Simulation summary

| crystal | space group | case | experiment | theory | remark | result |
|---|---|---|---|---|---|---|
| rock-salt VN | Fm-3m | - | VN (Fm-3m): C12 = 135 GPa (film, line-focus acoustic microscopy); VN (cubic, Fm-3m): C44 = 138 GPa (epitaxial single-crystal film on MgO(001), 1.2 um thick, SAW velocity directional variation) | DFT (PBEsol) | - | average DOS within approximately ±0.2 eV of the Fermi level 0.813 states/eV per atom; mean Fermi velocity ⟨vF⟩ 4.377 10⁵ m/s; elastic modulus C12 171.2 GPa; elastic modulus C44 133.0 GPa |
| monoclinic ordered Ta0.25Nb0.75Se2 | P2/m, no. 10 | - | - | SevenNet-l3i5 (machine-learned potential) | - | lowest zone-center optical phonon frequency (negative if imaginary) 50.44 1/cm |
| orthorhombic niobium chromium silicide NbCr2Si6 | C222, no. 21 | - | - | TPSS | - | average DOS within approximately ±0.2 eV of the Fermi level 0.445 states/eV per atom |
| normal spinel CoGa2O4 | - | - | - | DFT (PBEsol) | not the ground state | net magnetic moment μ 0.43 Bohr magnetons per atom |
| trigonal ordered Mg0.5Zn0.5O | P3m1, no. 156 | -1% biaxial strain in the (10-10) plane | - | DFT (PBE) | - | lowest zone-center optical phonon frequency (negative if imaginary) 130.2 1/cm; direction-averaged optical dielectric constant 3.756; direction-averaged n(0) 1.938 |
| InCuH2O2 | C2 | at 12 GPa | - | PET-OMat-S (machine-learned potential) | - | cell volume per atom 9.7 Å³/atom |
| hexagonal ordered Si0.5Ge0.5 | P-6m2, no. 187 | -1.5% biaxial strain in the (10-10) plane, other dimensions held | - | GFN1-xTB (tight binding) | - | lowest zone-center optical phonon frequency (negative if imaginary) 56.53 1/cm |
| monoclinic titanium platinum nickel silicide TiPt2NiSi4 | Pm, no. 6 | -1% biaxial strain in the (010) plane | - | PET-OMat-S (machine-learned potential) | - | cell volume per atom 14.7 Å³/atom |
| nickel chloride NiCl2 | - | 2D sheet, +1.2% biaxial strain in its plane | - | hybrid DFT (HSE06) | - | net magnetic moment μ 0.67 Bohr magnetons per atom |
| K2CdF2I2 | P4/mmm | - | - | DFT-LDA | without LO-TO splitting | highest optical phonon frequency at Γ 370 1/cm |
| GePH6F | - | sheet | - | DFT (PBEsol) | - | CBM effective mass 0.50 m_0 |
| L21 Ni2MnGa | - | +1.5% uniaxial strain along [111], other dimensions held | unstrained Ni2MnGa (L2_1, Fm-3m): ordered moment = 2.74 μB (for Mn, extrapolated to 0 K by fit, polarised neutron scattering) | DFT (PBEsol) | - | average DOS within approximately ±0.2 eV of the Fermi level 0.678 states/eV per atom; mean Fermi velocity ⟨vF⟩ 4.252 10⁵ m/s; spin polarization ratio near the Fermi energy -32.52 %; max. atomic spin moment ms 3.327 Bohr magnetons; strain energy Es 2.628 meV/atom; applied uniaxial stress (σ > 0 for tension) 4.818 GPa |